With PET-OMAD-S (machine-learned potential), we obtain for orthorhombic CV$_{2}$ (+1% [100] uniaxial strain) a volume of 11 Å³/atom. Measurements on unstrained CV2 (Pbcn) find a volume of 10.99 Å³/atom (diffraction).
With rev-vdW-DF2, we obtain for Bi6S2Te7 in C2/m a heat of formation of -0.3 eV/atom.